Simulation summary

1. Li2SO4·H2O (P21): BLYP cell parameter a 5.593 angstrom, cell length b 4.965 angstrom, c-axis length 8.346 angstrom, angle β between lattice vectors a and c 107.48 degrees; vs measured: a = 5.455, b = 4.869, c = 8.176 Å (diffraction, on the paper's own axes)
2. alpha-Bi$_2$Mo$_3$O$_{12}$: r²SCAN enthalpy of formation -1.91 eV/atom
3. triclinic Tl$_4$Ta$_2$S$_{11}$ (#2), cell and ions relaxed in r2SCAN+rVV10: HSE06 computed band gap 2.15 eV
4. Cs2Cd3Te4 (Ibam): r2SCAN+D4 volume 38.6 Å^3/atom; vs measured: volume 37.08 Å³/atom (diffraction)
5. pyrochlore Yb$_2$Ti$_2$O$_7$: LDA spin moment per Yb atom 0.77 μB; vs measured: ordered moment 0.87 μB (for Yb, neutron powder diffraction)
6. trippkeite CuAs$_2$O$_4$: HSEsol isotropic modulus of rigidity 16.2 GPa, aggregate Young's modulus 42.1 GPa, isotropic transverse contraction ratio 0.294, C$_{11}$ 31.8 GPa, C$_{12}$ 26.7 GPa, C$_{13}$ 16.6 GPa
7. orthorhombic BaHgS$_2$ (#26): HSEsol enthalpy of formation -1.36 eV/atom
8. CsCl-type NH$_4$Cl (#215): LAK computed band gap 5.77 eV
9. monoclinic Ba$_2$V$_4$Te$_3$O$_{18}$ (#15): vdW-DF2 cell parameter a 20.748 angstrom, cell length b 5.800 angstrom, c-axis length 15.005 angstrom, angle β between lattice vectors a and c 99.18 degrees
10. monoclinic MnPS$_3$ (#12): optB88-vdW enthalpy of formation -0.45 eV/atom
11. rock-salt BaSe: HSEsol (remark: without LO-TO splitting) ω$_{max}$(Γ) 110 1/cm; vs measured: highest zone-centre phonon 100 cm⁻¹ (infrared reflection TO mode)
12. rock-salt LiCl: revPBE K$_0$ 27 GPa; vs measured: bulk modulus 29.8 GPa (rocksalt, 293 K)
13. monoclinic NaSmP$_2$S$_6$ (#14): r²SCAN cell parameter a 11.722 angstrom, cell length b 7.356 angstrom, c-axis length 11.123 angstrom, angle β between lattice vectors a and c 111.60 degrees
14. Bi2Mo2O9 (P21/c): r2SCANh (remark: of the electrons alone, at long wavelengths) RI 2.16, optical anisotropy Δn 0.0404
15. pyrite FeS$_2$: MS2 C$_{33}$ 384 GPa, C$_{44}$ 119 GPa, C$_{66}$ 119 GPa; vs measured: C44 109.4 GPa (single crystal, 300 K)
16. TiAl3-type VPt$_3$: rVV10 spin moment per V atom 0.84 μB, spin moment per Pt atom 0.05 μB; vs measured: VPt3 (phase not stated): ordered moment 1 μB (for V, 1.7 K, atomically ordered)